Calculated properties

ordered Cs0.2Li0.8Cl in Amm2 by r2SCAN => static dielectric constant 5.5
VO(AsO4) (vanadyl arsenate) in P4/n by r2SCAN => static dielectric constant 13.7
BaBO2(OH) in P21/c by r2SCAN => static dielectric constant 9.8
B2BeO6Th in C2/c by r2SCAN => static dielectric constant 12.1
TbSiBO5 in P31 by r2SCAN => static dielectric constant 10.9
Ag2CdGeS4 in Pmn2_1 by r2SCAN => static dielectric constant 9.3
CdC2O4 (cadmium oxalate) in P2_1/c by r2SCAN+D4 => static dielectric constant 6.8
monoclinic zinc tungstate by HSE06 => static dielectric constant 18.4 [experimental value: static permittivity 15 (microwave permittivity)]